Simulation summary

1. Bi₂O₆Sr (P-31m), P = 7.5 GPa: r2SCAN meta-GGA lattice constant a 5.528 Å, lattice constant c 5.033 Å, density 7.499 g/cm³, mean distance to the nearest neighbour 2.136 Å, mean distance from the Sr site to its 6 nearest neighbours 2.463 Å [experiment: Bi2O6Sr (P-31m) at ambient pressure: a = 5.541, c = 5.34 Å (diffraction)]
2. BiGa₂O₅ (C2/c): GGA-PBEsol computed band gap 0.00 eV
3. Pt₂S₆V (R-3), collinear AFM, moments changing sign from one (10-10) plane to the next: HSE06 hybrid DFT net moment 0.00 μB per atom
4. Pt₃RhSi₄Sr₂ (P-4m2): HSE06 hybrid DFT (remark: without LO-TO splitting) top optical phonon 337 cm⁻¹